DFT results

Compound; Symmetry; Case; experimental value; Functional; Remark; Result
TaWMo; Fmm2; -; -; GGA-PBE; -; "lattice parameter a 3.211 Å; unit-cell parameter b 4.588 Å; unit-cell edge length c 13.55 Å; mass per unit volume 15.33 g/cm^3; average nearest-neighbor distance 2.742 Å; shortest bond length from Mo to its first coordination sphere 2.717 Å"
Al4SbAs3; P-43m; +1.5% biaxial strain in the (001) plane, other dimensions held; -; GGA-PBEsol; -; "average nearest-neighbor distance 2.524 Å; shortest bond length from As to its first coordination sphere 2.509 Å; maximum first-shell As–neighbour separation r_max 2.510 Å"
SnTe; Fm-3m; on the lattice of GeTe; -; GGA-PBEsol; doubtful; DOS within ~0.2 eV of E_F 0.119 states/eV per atom
VBr3; -; 2D sheet; -; GGA-PBEsol; -; "lattice parameter a 6.305 Å; average nearest-neighbor distance 2.509 Å; vertical distance between the top and bottom atoms 2.899 Å; shortest bond length from V to its first coordination sphere 2.509 Å; maximum first-shell V–neighbour separation r_max 2.509 Å"
PbMg3Se2Te2; Cm; -; -; MACE-MPA-0 (machine-learned potential); without LO-TO splitting; highest Γ-point phonon frequency 260 cm⁻¹
Ge3Si7; Imm2; -; -; optB86b-vdW; -; average electron effective mass 0.25 m₀
Zn2NBr; -; 2D sheet; -; GGA-PBE; doubtful; IP 4.3 eV
SnTiS2Se2; P2/m; -; -; PBE+D3(BJ); -; DOS within ~0.2 eV of E_F 0.260 states/eV per atom
MnCuAs; Pmm2; -; -; GGA-PBE; -; formation energy -0.1 eV per atom
NbMo; Cmmm; -; -; GGA-PBEsol; -; "DOS within ~0.2 eV of E_F 0.636 states/eV per atom; Fermi-surface average of v_F 7.541 10⁵ m/s"
fluorite CdF2; -; -1% biaxial strain in the (111) plane; unstrained CdF2 (cubic fluorite, Fm-3m): band gap 8.0 eV; GW (G0W0@PBE); -; theoretical band-gap energy 5.3 eV
MgCdZn2O4; Pm; -; -; GGA-PBEsol; -; theoretical minimum direct band gap 0.756 eV
zinc-blende CdTe; F-43m; -2.4% uniaxial strain along [111]; unstrained CdTe (F-43m): band gap 1.45 eV (298 K); PW91; -; theoretical minimum direct band gap 0.587 eV
Li2TeO3; Cc; -1% biaxial strain in the (100) plane; unstrained Li2TeO3 (C2/m): volume 27.53 Å³/atom (diffraction); PET-OMat-S (machine-learned potential); -; volume 13 Å^3/atom
LaCuGa3; I-4m2; -; -; LDA; -; DOS within ~0.2 eV of E_F 0.274 states/eV per atom
rock-salt InN; Fm-3m; -1.6% uniaxial strain along [001]; -; MACE-MPA-0 (machine-learned potential); -; "energy relative to the unstrained structure 2.229 meV atom⁻¹; stress along the uniaxial loading direction (positive for tension) -3.528 GPa"
HfTaC2; C2/m; C2/m order; Ta0.5Hf0.5C (alloy, rock salt, Fm-3m): density 13.6 g/cm³ (X-ray diffraction); r²SCAN; -; "mass per unit volume 13.59 g/cm^3; average nearest-neighbor distance 2.254 Å; lattice parameter a 10.16 Å; unit-cell parameter b 4.537 Å; unit-cell edge length c 6.431 Å; cell angle beta (conventional cell) 108.5 °"
CdZnSn2O6; R3; +1% biaxial strain in the (0001) plane; -; SevenNet-0 (machine-learned potential); -; "energy relative to the unstrained structure 2.164 meV atom⁻¹; half-trace of the in-plane stress tensor (compression negative) 2.721 GPa"
Ca3Ti2SnO9; Cm; -; -; GGA-PBE; -; mean distance d_avg of the 8 nearest atoms from the Ca site 2.591 Å
NbW6; C2/m; +3% biaxial strain in the (001) plane; -; PET-OMAD-S (machine-learned potential); -; volume 16 Å^3/atom
spinel MgGa2O4; Fd-3m; -; -; GGA-PBE; -; volume 11 Å^3/atom
Cs2Al2Br3Cl3; Fmm2; -; -; GGA-PBEsol; -; formation energy -1.5 eV per atom
Fe6Co5Ni; Cmmm; +1% biaxial strain in the (001) plane; -; r²SCAN; -; volume 12 Å^3/atom
NbWAl10; P312; -; -; PET-OMat-S (machine-learned potential); -; volume 16 Å^3/atom